Lattice constant a: theory against experiment

LiTaF6 (R-3). Calculations give 5.618 Å with PBE, 5.473 Å with PBEsol and 5.125 Å with r2SCAN. Measurements give 5.32 Å (299 K, synchrotron powder XRD).

pyrite-type ZnS2. Calculations give 5.95 Å with r2SCAN, 5.889 Å with PBEsol, 5.997 Å with PBE, 5.828 Å with LDA and 5.962 Å with HSE06. Experiment gives 5.954 Å.

RhBiS (P213). Calculations give 6.135 Å with HSE06 and 6.185 Å with r2SCAN. Experiment gives 6.138 Å (pyrite-type derivative, 298 K).

HfReSi (P-62m). Calculations give 6.932 Å with r2SCAN. Experiment gives 6.924 Å (X-ray powder diffraction).

hexagonal Mn3Sn (P63/mmc). Calculations give 5.757 Å with r2SCAN. Experiment gives 5.66 Å (Ni3Sn (D0_19) type, single-phase alloy near 21.4 at.% Sn, X-ray diffraction) and 5.674 Å (Ni3Sn (D0_19) type, Sn-saturated at 475-635 C, X-ray diffraction).

trirutile Ta2VO6. Calculations give 4.839 Å with PBE+U and 4.815 Å with PBE. In the lab it is 4.667 Å (diffraction) and 4.758 Å (trirutile).

TmAuGe (P63mc). Calculations give 4.414 Å with PBEsol. Experiment gives 4.391 Å (X-ray diffraction).

NaGd3GeS7 (P63). Calculations give 10.07 Å with PBE+U. In the lab it is 9.865 Å (hexagonal, single crystal).

K2NaRhF6 (Fm-3m). Calculations give 8.323 Å with r2SCAN, 8.346 Å with PBEsol and 8.404 Å with HSE06. Experiment gives 8.362 Å (diffraction).

NiPtF6 (R-3). Calculations give 5.054 Å with HSE06, 5.073 Å with PBE, 4.763 Å with LDA, 4.913 Å with PBEsol and 4.915 Å with r2SCAN. Experiment gives 5.005 Å (X-ray diffraction) and 4.94 Å (LiSbF6 type, powder).

Mg3Pr (Fm-3m). Calculations give 7.344 Å with PBEsol. Experiment gives 7.415 Å (Fe3Al type (D0_3)), 7.411 Å (BiF3 type), 7.42 Å and 7.388 Å (BiF3 type (D03)).

AlB2-type VB2. Calculations give 2.986 Å with vdW-DF3-opt2, 2.994 Å with LAK, 2.976 Å with HSE06, 2.986 Å with r2SCAN and 2.996 Å with PBE. Measurements give 2.998 Å.

PrMn2Si2 (I4/mmm). Calculations give 3.897 Å with PBEsol. Experiment gives 4.03 Å (ThCr2Si2 type, powder, 293 K, neutron diffraction).

GdMn6Sn6 (P6/mmm). Calculations give 5.46 Å with PBE+U. In the lab it is 5.54 Å (hexagonal HfFe6Ge6 type, single crystal, single-crystal X-ray diffraction).

delafossite CuTaN2 (R-3m). Calculations give 3.143 Å with r2SCAN. Experiment gives 3.136 Å (powder).

D024 TiPd3 (P63/mmc). Calculations give 5.497 Å with PBE0, 5.421 Å with LDA, 5.55 Å with PBE, 5.506 Å with r2SCAN and 5.496 Å with HSE06. Experiment gives 5.49 Å (hP16) and 5.489 Å.